Hg1 Ir2 O4 [Fd-3m, cubic] by r2SCAN => computed bandgap energy 0.00 eV
Co2 Cu3 O11 W2 [P-1, triclinic] by r²SCAN+U => computed bandgap energy 0.46 eV
B1 Li1 O3 Zn1 [P-6, hexagonal] by HSE06 => computed bandgap energy 5.04 eV
BaSr3S4 [I4/mmm] by HSE06 => computed bandgap energy 3.34 eV
Be2 N2 Zn1 [P2/m, monoclinic] by r2SCAN => computed bandgap energy 2.12 eV
Be2 Ca1 Se3 [Cmc2_1, orthorhombic] by HSE06 => computed bandgap energy 3.30 eV
Ruddlesden-Popper Cs2CdCl4 by HSE06 => computed bandgap energy 4.55 eV; vs observed: Cs2CdCl4 (Ruddlesden-Popper n=1, I4/mmm): optical gap = 4.91 eV (nanostructure, 11 nm, diffuse reflectance UV-vis)
Mg1 Pb6 Pr1 [Fm-3m, cubic] by r²SCAN+rVV10 (remark: 4f levels left out) => computed bandgap energy 0.00 eV
Al1 K1 S2 [C2/c, monoclinic] by HSEsol => computed bandgap energy 4.48 eV
BiSF [R3m] by HSE06+D3 => computed bandgap energy 2.19 eV
Cs1 F5 Mg2 [Imma, orthorhombic] by HSE06 => computed bandgap energy 6.97 eV
Ba1 Ca1 Cu1 [Cmcm, orthorhombic] by r2SCAN => computed bandgap energy 0.00 eV
Br1 Na1 O4 [I4_1/a, tetragonal] by r2SCAN => computed bandgap energy 3.75 eV
CoFe4GaO8 [P2/m] by r²SCAN+U => computed bandgap energy 0.46 eV
Lu4 O11 Ta2 [P-1, triclinic] by PBE => computed bandgap energy 3.48 eV
Na2 Te1 [Fm-3m, cubic] by HSE06 => computed bandgap energy 2.93 eV
Li1 P2 Rh2 [I4/mmm, tetragonal] by r2SCAN => computed bandgap energy 0.00 eV
Be2 Pd2 Y1 [I4/mmm, tetragonal] by r2SCAN => computed bandgap energy 0.00 eV
Cr1 Mo2 O8 [C2/m, monoclinic] by r²SCAN+U => computed bandgap energy 0.65 eV
CdAlBiTe [R3m] by HSE06 => computed bandgap energy 0.56 eV
As1 F9 Pb1 [C2/c, monoclinic] by HSE06 => computed bandgap energy 4.41 eV
D023 MnPd3 [I4/mmm] by r2SCAN => computed bandgap energy 0.00 eV
Ca1 Lu2 O4 [R-3m, rhombohedral] by HSE06 => computed bandgap energy 5.64 eV
Ag2 Cs1 F7 [Cmce, orthorhombic] by HSE06 => computed bandgap energy 2.93 eV